* Ca₂Ge (Fm-3m): r2SCAN meta-GGA total magnetic moment per atom 0.0 Bohr magnetons per atom
* antiperovskite Sr₃BiN, temperature: 900, bands: hse06, carriers: holes, doping: 19: perturbation theory (r2SCAN) high-frequency dielectric constant used as input to AMSET 9.3
* NiPtO₄ (P2/m), non-spin-polarized: r2SCAN+U formation energy from the elements -0.7 eV atom⁻¹
* Hf₃Ta₂Si₃B (P6₃/mcm): r2SCAN meta-GGA elastic shear modulus 138 GPa, elastic modulus 334 GPa
* Be₃SiAs₂Se₂ (Pmc2₁): HSE06 hybrid DFT minimum vertical separation between the two lowest conduction bands near the CBM (HSE06, up to 5 eV) 0.17 eV
* K₂AgAuS₂ (C2/m): r2SCANh volume 27 Å3/atom
* Rb2HfO3 (Cmcm): HSE06+D3 volume 19 Å3/atom
* Sc₂OS (P6₃/mmc): r2SCAN+rVV10 volume 14 Å3/atom
* SiP (P-3m1): HSE06 hybrid DFT electron complexity factor (HSE06) 4.6, smallest principal electron effective mass (HSE06) 0.32 mₑ, m_e* (HSE06, heaviest direction) 0.44 mₑ, smallest HSE06-calculated vertical energy difference between the electron band and the next band near the CB edge 0.17 eV, assured Fermi surface complexity factor for electrons from HSE06 4.5, assured electron DOS mass m_de calculated with the HSE06 hybrid functional 1.07 mₑ
* Zn₂BeTe₃ (Cmc2₁), temperature: 300: r2SCAN meta-GGA phonon thermal conductivity along the c axis at room temperature from r2SCAN Boltzmann transport calculations 14.16 W/m-K, r2SCAN gain in phonon thermal conductivity at room temperature with all elements monoisotopic 4.0 %
* CuNiF₆ (P-1): r2SCAN+U elastic shear modulus 34 GPa, elastic modulus 85 GPa
* BaTaNbO6 (P-3): r2SCANh formation energy from the elements -3.2 eV atom⁻¹
* Cs₂Si₂Te₂S₃(100) surface (P2₁3): r2SCAN+rVV10 surface energy σ 0.2 J/m^2
* Ta2FeNi4 (C2/m): r2SCAN, with independent particles 365 nm k value of the film 3.37, thin-film refractive index (n) at λ = 365 nm 3.23
* MoRe₃C₂ (P-6m2): r2SCAN meta-GGA rms Fermi velocity 5.33 10⁵ m/s, ω_p,a 4.41 eV, plasma frequency along the b axis 4.41 eV, ω_p (E ∥ c) 3.73 eV
* LiIn₃As₂Se₂ (P-4m2): r2SCAN+rVV10 bulk modulus B 46 GPa
* AgAlTe2 (P-4m2), carriers: holes: PBEsol, with HSE06's band energies acoustic-phonon share of the inverse hole mobility 1/μ_h (nearest 5%) 5 %, hole density-of-states effective mass (HSE06 bands) 0.35 mₑ
* Tl₂BaSnTe₄ (I-42m): HSE06 hybrid DFT computed direct band gap 1.00 eV, computed E_g^SOC 0.70 eV
* ZrMoO₂F₆ (Amm2): r2SCAN+U+rVV10 volume 13 Å3/atom
* Cs₃CuSiTe₃Se (Cm), temperature: 300: Boltzmann equation in PET-MAD, on a structure that the potential relaxed and DFT didn't relative coherence contribution to the lattice thermal conductivity at room temperature (BTE, machine-learned potential) 19.55 %, four-phonon scattering rate normalized to the total rate for heat-carrying phonons at room temperature (BTE with MLP force constants) 14.4 %, MFP below which phonons contribute 50% of κ_lat at room temperature (ML potential, BTE) 11.9 nm, aa component of the lattice thermal conductivity tensor at room temperature (phonon Boltzmann equation, ML interatomic potential) 0.34 W/m-K, bb component of the lattice thermal conductivity tensor at room temperature (BTE with MLIP force constants) 0.26 W/m-K, c-axis lattice thermal conductivity at room temperature from the Boltzmann transport equation with a machine-learned potential 0.44 W/m-K
* SbTe (P-3m1): rev-vdW-DF2 volume 32 Å3/atom
* ZnAs (P2₁/c): HSE06 hybrid DFT computed band gap 0.9 eV [experiment: ZnAs (Pbca): band gap = 0.9 eV (diffuse reflectance)]
* Tm₄S₃ (R-3m): isotropic Eliashberg theory in r2SCAN superconducting critical temperature T_c (isotropic Migdal–Eliashberg, r2SCAN) 0.2 K
* CdBi6 (R-3): r2SCAN+rVV10 total magnetic moment per atom 0.0 Bohr magnetons per atom